formula, symmetry, system, method, remark, result, measured
c-BN, -, "cobalt-on-boron substitution (Co_B), substitution level 1/27", HSE, doubtful, computed widest gap near the Fermi level 2.171 eV, "undoped BN (cubic, F-43m): band gap = 6.4 eV"
NpIn3, Pm-3m, -, HSE06+SOC, doubtful, computed widest gap near the Fermi level 0.987 eV; computed gap between filled and empty levels 0.432 eV, -
M'-type YTaO4, -, -, HSE, -, computed widest gap near the Fermi level 5.763 eV; computed gap between filled and empty levels 5.763 eV, "optical gap = 5.1 eV (at an unstated temperature, from absorption and luminescence, on a powder)"
MnPt2Se6, -, "phosphorus-on-selenium substitution (P_Se) (next to 1 Mn and 2 Pt) in a sheet, substitution level 1/18", HSE, -, computed widest gap near the Fermi level 0.799 eV; computed gap between filled and empty levels 0.799 eV; net spin moment of the cell 10 μB; largest spin moment on one atom 3.787 μB, -
Al2SiO5, Pnnm, "arsenic-on-aluminum substitution (As_Al) (5-fold site), substitution level 1/16", HSE, -, computed widest gap near the Fermi level 4.311 eV; computed gap between filled and empty levels 4.311 eV, "undoped Al2SiO5 (andalusite, Pnnm): band gap = 9.2 eV (300 K, normal-incidence specular reflectance)"
FrNa2AsS4, I-42m, "Te substituting for S, 1 in 16", r2SCANh, -, computed widest gap near the Fermi level 2.704 eV; computed gap between filled and empty levels 2.704 eV, -
Mg2LaTaN4, Pmn21, "As substituting for N (site 1 of 3), 1 in 16", DD-r2SCANH, -, computed widest gap near the Fermi level 3.656 eV; computed gap between filled and empty levels 3.656 eV, -
Mg3CdSn2O8, C2/m, "indium-on-tin substitution (In_Sn), substitution level 1/4", vdW-DF-cx, -, computed widest gap near the Fermi level 1.422 eV; computed gap between filled and empty levels 0.000 eV, -
chalcopyrite CdSnP2, I-42d, "calcium-on-cadmium substitution (Ca_Cd), substitution level 1/8", r²SCAN, -, computed widest gap near the Fermi level 0.857 eV; computed gap between filled and empty levels 0.857 eV, "undoped CdSnP2 (chalcopyrite, I-42d): band gap = 1.17 eV (298 K, direct)"
InGa2Al2Sb5, Cm, "Si substituting for Ga (site 1 of 2), 1 in 6", r²SCAN, -, computed widest gap near the Fermi level 0.697 eV; computed gap between filled and empty levels 0.000 eV, -
Cd8SeTe7, Fmm2, -, HSE, -, computed widest gap near the Fermi level 1.458 eV; computed gap between filled and empty levels 1.458 eV, -
21R-SiC, R3m, -, TPSS, -, computed widest gap near the Fermi level 1.816 eV; computed gap between filled and empty levels 1.816 eV, "band gap = 2.86 eV (21R, exciton energy gap, at 4.2 or 6 K)"
LiLaPtSn, F-43m, "iridium-on-platinum substitution (Ir_Pt), substitution level 1/8", GGA-PBEsol, -, computed widest gap near the Fermi level 0.777 eV; computed gap between filled and empty levels 0.000 eV, -
In4GaP5, I-4, -, r²SCAN, -, computed widest gap near the Fermi level 1.230 eV; computed gap between filled and empty levels 1.230 eV, "Ga0.2In0.8P (alloy, F-43m): band gap = 1.54 eV (single crystal, 300 K, direct, absorption)"
Cs3MnO3, P1, "strontium-on-cesium substitution (Sr_Cs) (5-fold site), substitution level 1/12", r²SCAN, -, computed widest gap near the Fermi level 1.097 eV; computed gap between filled and empty levels 0.346 eV, -
Ba2AgSbO6, I4/m, -, r²SCAN, -, computed widest gap near the Fermi level 1.002 eV; computed gap between filled and empty levels 1.002 eV, -
Ga8TeSe7, P1, "Cl substituting for Se (site 3 of 7), 1 in 14", r2SCAN+D3(BJ), doubtful, computed widest gap near the Fermi level 0.345 eV, -
SrCa5Te6, C2/m, "I substituting for Te (site 1 of 2), 1 in 18", HSE, -, computed widest gap near the Fermi level 2.373 eV; computed gap between filled and empty levels 0.000 eV, -
In2PAs, P3m1, "Si substituting for P (site 3 of 4), 1 in 12", HSE, -, computed widest gap near the Fermi level 0.691 eV; computed gap between filled and empty levels 0.000 eV, -
cubic Rb2TiF6, Fm-3m, "O substituting for F, 1 in 24", HSE, doubtful, computed widest gap near the Fermi level 2.794 eV, -
YHBrI, -, "neutral bromine monovacancy (V_Br) in a sheet, 36-atom simulation cell", LDA, -, computed widest gap near the Fermi level 2.081 eV; computed gap between filled and empty levels 0.500 eV, -
Y3BiO7, Cmcm, -, r²SCAN, -, computed widest gap near the Fermi level 1.837 eV; computed gap between filled and empty levels 1.837 eV, -
BeCdSSe, P3m1, "neutral beryllium monovacancy (V_Be), 36-atom simulation cell", HSE, -, computed widest gap near the Fermi level 2.206 eV; computed gap between filled and empty levels 0.000 eV, -
CuHg2AlSe4, I-4, "gallium-on-aluminum substitution (Ga_Al), substitution level 1/4", HSE, -, computed widest gap near the Fermi level 0.765 eV; computed gap between filled and empty levels 0.765 eV, -
Ge5Si, P2/m, -, HSE, -, computed widest gap near the Fermi level 0.938 eV; computed gap between filled and empty levels 0.938 eV, -
alpha-AgGaO2, R-3m, "V substituting for Ag, 1 in 7", HSE, doubtful, computed widest gap near the Fermi level 0.562 eV, undoped AgGaO2 (R-3m): optical gap = 2.38 eV (optical onset)
WAlO4, C2/m, "Sn substituting for Al, 1 in 8", SCAN+rVV10, "doubtful: the cells may differ in a second way, such as a distortion that only some of them made, so their differences needn't come from the stated change", computed widest gap near the Fermi level 1.381 eV; computed gap between filled and empty levels 0.000 eV, -
Pb7SSe4Te2, C2/m, -, HSE, -, computed widest gap near the Fermi level 0.899 eV; computed gap between filled and empty levels 0.899 eV, -
Zn2SiO4, I-42d, "Ge substituting for Si, 1 in 4", HSE06@PBE, -, computed widest gap near the Fermi level 4.447 eV; computed gap between filled and empty levels 4.447 eV, "undoped Zn2SiO4 (willemite, R-3): band gap = 5.4 eV"
Cu2HgSiS4, Pmn21, "tellurium-on-silicon substitution (Te_Si), substitution level 1/4", GGA-PBEsol, -, computed widest gap near the Fermi level 0.686 eV; computed gap between filled and empty levels 0.686 eV, -
HfTiFe2Ir2Ga2, P-4m2, -, HISS, -, computed widest gap near the Fermi level 1.771 eV; computed gap between filled and empty levels 1.771 eV, -
Sr3Ga3Ge2TaO14, P321, "iron-on-germanium substitution (Fe_Ge), substitution level 1/4", HSE, doubtful, computed widest gap near the Fermi level 2.357 eV, -